First-principles data

formula & space group & case & functional & calculated electronic band gap [eV] & experimental value \\
\hline
tetragonal Zn$_2$Cd$_2$SeTe$_3$ & #115 & - & PBEsol0 & 2.2 & - \\
trigonal NiTi$_2$F$_9$ & #164 & - & HSE06 & 0.0 & - \\
hexagonal GaInO$_3$ & - & - & M06-HF & 11.4 & GaInO3 (β-Ga2O3 type, C2/m): band gap = 3.3 eV (approximate) \\
monoclinic Pd$_2$TeSeO$_6$ & #8 & -1% uniaxial strain along [010] & PBE0 & 3.3 & - \\
Pb2SnZnTe4 & P4/mmm & at 2 GPa & PBEsol & 0.0 & - \\
CuBS2 & P21 & -0.75% uniaxial strain along [001] & DD-RSH-CAM & 2.5 & CuBS2 (I-42d): optical gap = 3.61 eV (at an unstated temperature, by diffuse reflectance, on a powder) \\
monoclinic MgGeO$_3$ (magnesium metagermanate) & #11 & +3% uniaxial strain along [010] & r2SCAN & 3.7 & unstrained MgGeO3 (Pbca): optical gap = 5.68 eV (polycrystal, 295 K, diffuse reflectance) \\
monoclinic In$_2$O$_3$ (indium oxide) & #12 & +1.5% biaxial strain in the (001) plane & HSE06 & 2.0 & unstrained In2O3 (bixbyite, Ia-3): band gap = 2.9 eV \\
SrPb5Te6 & C2/m & +3% biaxial strain in the (001) plane, other dimensions held & PBEsol & 1.0 & - \\
orthorhombic Ni$_2$PtCo$_2$Fe$_3$ & #69 & - & PBEsol+DMFT & 0.0 & - \\
ScAuAl & P-62c & +0.8% biaxial strain in the (10-10) plane & r2SCAN & 0.0 & - \\
monoclinic MoLi$_2$K$_2$O$_4$ & #12 & - & HISS & 2.4 & - \\
orthorhombic N (nitrogen) & #71 & at 4.5 GPa & LAK & 7.0 & N2 (Pa-3): optical gap = 8.5 eV (film, 6 K, VUV absorption) \\
triclinic C$_6$H$_4$F$_4$Br$_2$N$_2$ & #2 & - & rVV10 & 3.1 & - \\
triclinic C$_{12}$H$_4$F$_4$Cl$_2$O$_2$ & #2 & - & rVV10 & 1.2 & - \\
hexagonal GaRu$_3$Ge$_2$ & #191 & - & PBEsol+DMFT & 0.0 & - \\
trigonal Al$_5$NiAgRh & #156 & - & LDA+SOC & 0.0 & - \\
trigonal ZrMo$_2$O$_8$ (zirconium molybdate) & #164 & at 4.5 GPa & HSE06 & 4.4 & - \\
orthorhombic Ag$_3$PdLa$_4$ & #25 & +0.75% biaxial strain in the (001) plane & TASK & 0.0 & - \\
C5N4 & R3c & +3% biaxial strain in the (11-20) plane & HSE12 & 8.2 & - \\
orthorhombic Li$_{12}$As$_2$BiP & #44 & -2.4% uniaxial strain along [010] & HSE06 & 0.9 & - \\
orthorhombic GaSrBO$_4$ & #62 & - & GW (G0W0 from r2SCAN) & 5.8 & - \\
Ag2Au6GaSb & C2 & - & HISS & 0.0 & - \\
monoclinic HgCdS$_2$ & #11 & - & HSEsol & 1.4 & - \\
orthorhombic PdCo & #51 & +3% biaxial strain in the (001) plane, other dimensions held & PBEsol+DMFT & 0.0 & unstrained Pd0.5Co0.5 (alloy): band gap = 0 eV (metallic, no gap) \\
hexagonal Ir$_3$PuB$_2$ & #191 & +0.8% biaxial strain in the (0001) plane & HSE12s & 0.0 & - \\
La3Pt2Ge2 & Immm & - & HSE06 & 0.0 & - \\
rock-salt cadmium telluride & - & - & HSE06 & 0.0 & CdTe (zincblende, F-43m): band gap = 1.56 eV (300 K) \\
rhombohedral Bi$_3$SbTe$_6$ & #160 & - & SCAN+rVV10 & 0.3 & - \\
tetragonal CrNb$_3$ & #123 & - & AM05 & 0.0 & - \\
orthorhombic AgC$_6$F$_5$ (pentafluorophenylsilver) & #63 & +1.12% shear strain between [001] and [100] & HSE06+D3 & 4.1 & - \\
As2Te3 & R-3c & on the lattice of Sb2Te3 & HSE06 & 0.7 & unstrained As2Te3 (C2/m): band gap = 1.0 eV (298 K) \\